[r2SCAN] LaNi3Rh2 (Cmmm, No. 65): V/N = 15 Å³ per atom
[r2SCAN+rVV10] hatchite (TlAgPbAs2S5): V/N = 24 Å³ per atom
[PBEsol] Pt3Ge2 (Cmcm, No. 63): V/N = 16 Å³ per atom; vs measured: Pt3Ge2 (Pnma): volume = 15.83 Å³/atom (diffraction)
[r2SCAN+rVV10] InCrO3 (R3c, No. 161): V/N = 11 Å³ per atom
[r2SCAN] Sc3Se2S2 (Cmmm, No. 65): V/N = 21 Å³ per atom
[r2SCAN] Ca3Rh2P2 (Pbcm): V/N = 20 Å³ per atom
[PBEsol] La3TiO (Pm-3m, No. 221): V/N = 25 Å³ per atom
[HSE06] GeSiO4 (I-4): V/N = 16 Å³ per atom
[r2SCAN] Sc2V3O8 (C2/m, No. 12): V/N = 11 Å³ per atom
[r2SCAN] IrPdB (Fdd2): V/N = 12 Å³ per atom; vs measured: volume = 12.26 Å³/atom (diffraction)
[r2SCAN] CoPd6Cu (Fm-3m, No. 225): V/N = 14 Å³ per atom
[r2SCAN] LuRu3B2 (P6/mmm, No. 191): V/N = 13 Å³ per atom; vs measured: volume = 12.88 Å³/atom (diffraction)
[r2SCAN+rVV10] K4BaI6 (Cmcm, No. 63): V/N = 44 Å³ per atom
[r2SCANh] Zn8ScGa15O32 (R-3m): V/N = 10 Å³ per atom
[HSE06] Li16Fe8GaB7O32 (C2, No. 5): V/N = 10 Å³ per atom
[r2SCAN] RePt2 (Immm, No. 71): V/N = 15 Å³ per atom